{"formula": "O1 S8 W3", "sg": "Cmmm", "case": "external pressure of 4 GPa", "xc": "PBEsol", "cell volume per atom [Å³ per atom]": 24.9}
{"formula": "tellurium (Te)", "sg": "R-3", "measured": "Te (P3121): volume = 33.94 Å³/atom (diffraction)", "xc": "WC", "remark": "doubtful: it relaxed to a cell whose proportions differ from the given one's by over 8%", "cell volume per atom [Å³ per atom]": 34.0}
{"formula": "lithium nitride (Li3N)", "sg": "Pm-3m", "measured": "Li3N (P6/mmm): volume = 11.36 Å³/atom (diffraction)", "xc": "LDA", "cell volume per atom [Å³ per atom]": 14.3}
{"formula": "Ga2 In1 P3", "sg": "Cc", "xc": "GFN1-xTB (tight binding)", "cell volume per atom [Å³ per atom]": 23.4}
{"formula": "iron digermanide (FeGe2)", "sg": "I4/mcm", "case": "(110) plane strained biaxially by +2.4%", "xc": "SevenNet-0 (machine-learned potential)", "cell volume per atom [Å³ per atom]": 14.7}
{"formula": "At2 H1 Lu1", "sg": "P63/mmc", "case": "external pressure of 4 GPa", "xc": "HSE06+D3", "cell volume per atom [Å³ per atom]": 24.4}
{"formula": "Ag2 Cd1 S4 Si1", "sg": "I-42m", "xc": "LDA", "cell volume per atom [Å³ per atom]": 21.1}
{"formula": "Ir3ZnGa2", "sg": "P4/mmm", "xc": "r2SCAN", "cell volume per atom [Å³ per atom]": 13.7}
{"formula": "Cu1 Sr2 Zn1", "sg": "R3m", "xc": "AM05", "cell volume per atom [Å³ per atom]": 30.9}
{"formula": "Fe1 Si1 Y1", "sg": "P4/nmm", "xc": "LDA", "cell volume per atom [Å³ per atom]": 16.7}
{"formula": "Ag2 Cu1 S4 Si1", "sg": "I-4", "xc": "LDA", "cell volume per atom [Å³ per atom]": 18.9}
{"formula": "C4 Si2 Ta1 W1", "sg": "P3m1", "xc": "SevenNet-0 (machine-learned potential)", "cell volume per atom [Å³ per atom]": 12.0}
{"formula": "ceria (CeO2)", "sg": "Fm-3m", "measured": "volume = 13.19 Å³/atom (295 K, diffraction)", "xc": "MACE-MPA-0 (machine-learned potential)", "cell volume per atom [Å³ per atom]": 13.6}
{"formula": "As3 B1 Ga2", "sg": "I-4m2", "case": "(001) plane strained biaxially by -1.5%", "xc": "PET-MAD-S 1.6+D3(BJ) (machine-learned potential)", "cell volume per atom [Å³ per atom]": 18.8}
{"formula": "Al3 As1 P2", "sg": "C222", "xc": "PBEsol", "cell volume per atom [Å³ per atom]": 21.2}
{"formula": "Bi1 Hf2 Na1 O6", "sg": "Imm2", "case": "uniaxial strain ε = -2% along [001]", "xc": "HSE06", "cell volume per atom [Å³ per atom]": 13.1}